formula & space group & case & method & average volume per atom [Å3/atom] & experimental value \\
\hline
AlGaIn6N6Sb2 & Cm & - & DFT-PBEsol & 18 & - \\
Sc2NbB6 & P6/mmm & - & PET-OMAD-S (machine-learned potential) & 9 & - \\
CdAl$_{2}$O$_{4}$ & P2$_{1}$/m & -1% isotropic strain within the (001) plane & PET-MAD-S 1.6 (machine-learned potential) & 10 & - \\
chalcopyrite CuAlSe2 & I-42d & - & AM05 & 22 & volume = 21.54 Å³/atom (diffraction) \\
In$_{3}$Se$_{2}$S & P3m1 & - & r²SCAN+D3(BJ) & 28 & - \\
CaSn$_{2}$S$_{3}$ & P-3m1 & - & DFT-PBEsol & 24 & - \\
Sc$_{2}$FeGa$_{4}$Ge$_{2}$ & I4/mmm & - & DFT-r2SCAN & 17 & - \\
SnHg$_{2}$Zn$_{2}$S$_{5}$ & C222$_{1}$ & - & PET-OMAD-S (machine-learned potential) & 24 & - \\
CoCu$_{3}$Ti$_{3}$Al & C222 & - & DFT-PBEsol & 13 & - \\
Ba$_{2}$SrI$_{6}$ & P-62m & +0.8% [11-20] uniaxial strain & PET-OMat-S (machine-learned potential) & 42 & - \\
Rb$_{2}$TaBr$_{6}$ & Fm-3m & - & BEEF-vdW & 36 & - \\
Ti$_{4}$Mn$_{2}$Rh$_{4}$Au$_{2}$Al$_{3}$Ga & Fmm2 & +3% [010] uniaxial strain & PET-OMAD-S (machine-learned potential) & 14 & - \\